Computed values

Ca$_{2}$SbH [P-6m2] (under an applied pressure of 6 GPa) was studied in optB88-vdW, where its mean atomic volume equals 29.1 Å³ per atom.

InPd$_{2}$Sr$_{2}$ [C2/c] (under biaxial strain of +4.5% in the (100) plane) was studied in SevenNet-0 (machine-learned potential), where its mean atomic volume equals 27.3 Å³ per atom. In experiments on unstrained InPd2Sr2 (C2/c), the volume is 25.54 Å³/atom (diffraction).

Within PBE, TiHfBaEuO$_{6}$ [F-43m] is found to have a mean atomic volume of 13.5 Å³ per atom.

ScGaO$_{3}$ [C2/m] was studied in MACE-MPA-0+D3(BJ) (machine-learned potential), where its mean atomic volume equals 11.1 Å³ per atom.

Within PBEsol, Ba2ZrPbO6 [Fm-3m] (+2% biaxial strain in the (111) plane) is found to have a mean atomic volume of 15.5 Å³ per atom.

B1 carborundum was studied in PBEsol, where its mean atomic volume equals 8.2 Å³ per atom. In experiments on SiC (R3m), the volume is 10.36 Å³/atom (diffraction).

Within PBE+D3(BJ), ZnCl$_{2}$ (zinc(II) chloride) [R-3m] is found to have a mean atomic volume of 21.3 Å³ per atom. As measured, ZnCl2 (P21/c) has a volume of 25.10 Å³/atom (diffraction).

Within PET-OMat-S (machine-learned potential), Ti2NbRu4Al [R-3m] (-0.8% biaxial strain in the (11-20) plane) is found to have a mean atomic volume of 14.6 Å³ per atom.

Within WC, B2 OsHf is found to have a mean atomic volume of 16.9 Å³ per atom. Measurements on it find a volume of 16.99 Å³/atom (diffraction).

RuTa [P4/mmm] (under biaxial strain of +1% in the (001) plane) was studied in LDA, where its mean atomic volume equals 15.3 Å³ per atom. Experiment gives unstrained RuTa (P4/mmm) a volume of 15.96 Å³/atom (diffraction).

Within PBE+D3(BJ), ordered W$_{0.5}$Mo$_{0.5}$S$_{2}$ [Pm] (under biaxial strain of -1% in the (001) plane) is found to have a mean atomic volume of 17.0 Å³ per atom.

Nb$_{2}$TaN$_{3}$ [I4/mmm] was studied in PET-OMAD-S (machine-learned potential), where its mean atomic volume equals 10.5 Å³ per atom.